Computed values

aluminum telluride AlTe [Fm-3m], under uniaxial strain of +0.75% in the [001] direction
functional: HSE06
calculated band gap Eg: 0.0 eV

Ba2LaRuO6 [R-3], -1.5% biaxial strain in the (0001) plane
functional: HSE06
remark: not the ground state
net magnetization: 0.3 μB/atom

YMn2Si2 [Fmmm]
functional: AM05
net magnetization: 0.7 μB/atom

manganese cobalt germanide Mn₂CoGe [F-43m], -3% biaxial strain in (001), no Poisson relaxation
functional: rSCAN
remark: doubtful: the run may have ended in a false, metastable or unconverged electronic or spin state
net magnetization: 2.1 μB/atom
observed: unstrained Mn2CoGe (F-43m): saturation moment per atom = 0.7475 μB (polycrystal, 5 K, SQUID)

Ca3SeC3 [Cmmm], +1.5% uniaxial strain along [010], other dimensions held
functional: vdW-DF-C09
lowest zone-centre optic mode frequency (negative when imaginary): 28.44 cm^-1

In₄PSb₃ [R3m]
functional: r²SCAN
a: 4.523 Å
lattice parameter c: 44.38 Å
crystal density: 5.420 g cm⁻³
mean nearest-neighbour (NN) spacing: 2.729 Å

α-As₂Te₃, under uniaxial strain of -1.5% in the [001] direction
functional: HSE06+D3(BJ)
calculated minimum direct band gap: 0.771 eV
energy relative to the unstrained structure: 0.940 meV atom⁻¹
stress along the uniaxial loading direction (positive for tension): -0.722 GPa
observed: unstrained As2Te3 (C2/m): band gap = 1.0 eV (298 K)

Mg2C3 [C2/m], -1.5% biaxial strain in the (100) plane
functional: r²SCAN
calculated minimum direct band gap: 2.929 eV